Simulation summary

| crystal | space group | case | functional | net moment [μB per atom] | measured |
|---|---|---|---|---|---|
| FePdNi4 | No. 164 | 1:1 superlattice | AM05 | 0.92 | - |
| quaternary Heusler MnFeCoGa | - | 1:1 superlattice | LAK | 1.96 | MnFeCoGa (F-43m): saturation moment per atom 0.8 μB (5 K, SQUID magnetometry) |
| Au2NiRhO4 | R-3m | 2 + 2 superlattice | DFT-PBEsol | 0.11 | - |
| CoCu2Ni2 | No. 107 | - | DFT-HSE06 | 0.63 | - |